formula  symmetry  system  measured  functional  mean atomic volume [A^3/atom]
Ag2Ge2Si2As5P  P1  -  -  r2SCAN  22.5
orthorhombic Mg3TaN3  Cmcm, No. 63  -1% equibiaxial strain in (100)  -  r²SCAN+SOC  12.9
ilmenite-type NaNbO3  R-3, No. 148  +2% equibiaxial strain in (0001)  unstrained NaNbO3 (R-3): volume = 12.83 Å³/atom (diffraction)  r2SCAN  13.2
Ge5S4Te  R-3m  -  -  r2SCAN  21.0
AlB2-type MgB2  P6/mmm  +1.5% uniaxial strain along [11-20]  unstrained MgB2 (P6/mmm): volume = 9.68 Å³/atom (diffraction)  r2SCAN  9.7
Pd5Pb7  I4mm  -  -  SevenNet-l3i5 (machine-learned potential)  23.9
trigonal InAl2NP2  P3m1, No. 156  under 16 GPa  -  rSCAN  16.4
hexagonal SrAuAs  P63/mmc, No. 194  -  -  HSE06  24.7